First-principles data

[r2SCAN+SOC] W3V (Fm-3m): volume = 15.2 Å³/atom
[PBEsol] Sc2InGaN4 (P2/m): volume = 11.1 Å³/atom
[PBEsol] MgSe (magnesium selenide) (Cmc21): volume = 26.2 Å³/atom
[PBEsol] Co3Si2 (R-3m): volume = 11.5 Å³/atom
[HSE06] K6AgAuO2 (P-6m2): volume = 34.2 Å³/atom
[PBEsol] Y2ZnPt3 (R-3m): volume = 18.0 Å³/atom
[LDA] ScAgTe2 (P-421m): volume = 24.7 Å³/atom
[PET-OMat-S (machine-learned potential)] Pt6GaSb (Fm-3m): volume = 16.1 Å³/atom
[LDA] In3AlPAs3 (P3m1): volume = 25.6 Å³/atom
[rev-vdW-DF2] rock-salt tantalum carbide (Fm-3m): volume = 11.0 Å³/atom [lab value: volume = 11.04 Å³/atom (diffraction)]
[BEEF-vdW] Mo2Si (P4/nmm): volume = 15.1 Å³/atom
[SevenNet-0+D3(BJ) (machine-learned potential)] ZnSiSb2 (I-42d): volume = 27.1 Å³/atom